{"formula": "Ti₂Nb₃Pd", "sg": "P1̄", "xc": "DFT-r2SCAN", "elastic stiffness C11 [GPa]": 214, "elastic stiffness C12 [GPa]": 113, "elastic stiffness C13 [GPa]": 125, "elastic stiffness C22 [GPa]": 211, "elastic stiffness C23 [GPa]": 123, "elastic stiffness C33 [GPa]": 216}
{"formula": "C₁₇H₁₂ClN₃O₅", "sg": "P1̄", "xc": "r2SCAN+rVV10 shifted to the HSE06 gap", "calculated blueshift of the absorption onset from the bandgap [eV]": 0.02, "photon energy hν at the 10 per micron onset of direct absorption [eV]": 3.00, "589 nm absorption coefficient due to k-conserving transitions [per μm]": 0.00, "maximum theoretical PV efficiency for a 0.5-micrometer-thick absorber (direct absorption only) [%]": 5.3}
{"formula": "C₅H₄ClN₃O₂", "sg": "Pnma", "xc": "r2SCAN+rVV10", "N 2p orbital occupancy per atom": 3.1, "occupied N 2p band centre relative to the VBM [eV]": -5.15, "Cl 3p orbital occupancy per atom": 5.0, "occupied Cl 3p band centre relative to the VBM [eV]": -2.88}
{"formula": "BePo", "sg": "P63mc", "xc": "r2SCAN+rVV10", "splitting of the top two valence bands [eV]": 0.00}
{"formula": "Bi2(CO3)3", "sg": "I213", "xc": "r2SCAN shifted to the HSE06 gap", "photon energy hν at the 10 per micron onset of direct absorption [eV]": 5.51, "589 nm absorption coefficient due to k-conserving transitions [per μm]": 0.00, "maximum theoretical PV efficiency for a 0.5-micrometer-thick absorber (direct absorption only) [%]": 0.0}
{"formula": "Nb₆WRh", "sg": "I4/mmm", "xc": "DFT-r2SCAN", "cell volume per atom [Å^3/atom]": 17.2}
{"formula": "Sc₂O", "sg": "P3̄m1", "xc": "DFT-r2SCAN", "logarithmic volume derivative of the magnetic moment": -0.39, "incompressibility K [GPa]": 111}
{"formula": "yellow-phase cesium tin triiodide", "xc": "r2SCAN+rVV10", "cell volume per atom [Å^3/atom]": 43.4, "lab value": "volume = 43.59 Å³/atom (300 K, diffraction)"}
{"formula": "Ti₂NbAlC", "sg": "P4/mmm", "xc": "DFT-r2SCAN", "average interband dielectric loss factor ε″ over the 800–2500 nm band": 35}
{"formula": "RbCuI₂Cl₆", "sg": "P1̄", "xc": "r2SCAN+rVV10", "Cl 3p orbital occupancy per atom": 5.4, "occupied Cl 3p band centre relative to the VBM [eV]": -2.48}
{"formula": "Ca₂Ir₅Si₄", "sg": "Fmmm", "xc": "DFT-r2SCAN", "cell volume per atom [Å^3/atom]": 17.3}
{"formula": "Au₈In₂Ge", "sg": "Immm", "xc": "DFT-r2SCAN", "NN Au–Au separation [Å]": 2.82, "NN Au–In separation [Å]": 2.82, "NN Au–Ge separation [Å]": 2.83}
{"formula": "Sr₃Mn₂IrO₉", "sg": "P3̄m1", "xc": "r2SCAN+U", "magnitude of the Mn spin magnetic moment with spin-orbit coupling [μ_B]": 3.29, "magnitude of the Ir spin magnetic moment with spin-orbit coupling [μ_B]": 0.87, "magnitude of the O spin magnetic moment with spin-orbit coupling [μ_B]": 0.11, "total spin moment M_spin with spin–orbit coupling (SOC) [μB per formula unit]": 5.18}
{"formula": "Sc₂WAl₃", "sg": "P6₃/mmc", "xc": "DFT-r2SCAN", "imaginary part of the dielectric constant due to interband transitions at 0.5 eV": 50, "imaginary part of the dielectric constant due to interband transitions at 0.75 eV": 45, "imaginary part of the dielectric constant due to interband transitions at 1 eV": 34, "imaginary part of the dielectric constant due to interband transitions at 1.25 eV": 24, "imaginary part of the dielectric constant due to interband transitions at 1.5 eV": 23, "imaginary part of the dielectric constant due to interband transitions at 2 eV": 23}
{"formula": "C18H8BrClF2O3", "sg": "P-1", "xc": "r2SCAN+rVV10", "electron band mass [m0]": 1.80}
{"formula": "NaLaCd₂O₄", "sg": "I4/mmm", "xc": "DFT-r2SCAN", "hole eff. mass (ab plane) [m0]": 1.4, "hole eff. mass (c direction) [m0]": 0.60}
{"formula": "SrY₂Zn₆", "sg": "P6/mmm", "xc": "DFT-r2SCAN", "L*": 81, "CIELAB red-green coordinate a*": 1, "b* coordinate in CIELAB colour space": 23, "C* (CIELAB color)": 23}
{"formula": "Na₂InCl₅", "sg": "Cmcm", "xc": "r2SCAN+rVV10", "EFG V_zz (Na) [×10²¹ V/m²]": 0.64, "quadrupole asymmetry parameter for sodium": 0.11, "size of the Na NMR quadrupolar coupling C_Q [MHz]": 1.61, "highest Na NQR frequency [MHz]": 0.804, "EFG V_zz (In) [×10²¹ V/m²]": 15.2, "quadrupole asymmetry parameter for indium": 0.09}
{"formula": "Nb₂NiRh", "sg": "I4/mmm", "xc": "DFT-r2SCAN", "D(E_F) [per eV per atom]": 0.79}
{"formula": "KU₂Se₆", "sg": "Immm", "xc": "r2SCAN+rVV10", "ε_1 at 633 nm": 3.6, "optical dielectric constant (imaginary part, 633 nm)": 4.5}
{"formula": "ZnMnCr₂O₆", "sg": "R3", "xc": "r2SCAN+U", "cell volume per atom [Å^3/atom]": 9.8}
{"formula": "CoTaSe₄", "sg": "Pmn2₁", "xc": "DFT-HSE06", "calculated VBM–CBM gap [eV]": 0.11}
{"formula": "Y₂Zr₈O₁₉", "sg": "P4̄m2", "xc": "DFT-HSE06", "calculated VBM–CBM gap [eV]": 3.68, "lab value": "Zr0.8Y0.2O1.9 (alloy, Fm-3m): optical gap = 6.0 eV (direct allowed transition fit; aerosol-assisted CVD film, Tauc plot)"}
{"formula": "Li2BaHfS4", "sg": "I-42m", "xc": "DFT-r2SCAN", "size of the Ba NMR quadrupolar coupling C_Q [MHz]": 11.9, "highest Ba NQR frequency [MHz]": 5.97, "EFG V_zz (Hf) [×10²¹ V/m²]": -3.49, "quadrupole asymmetry parameter for hafnium": 0.00, "size of the Hf NMR quadrupolar coupling C_Q [MHz]": 285, "highest Hf NQR frequency [MHz]": 61.0}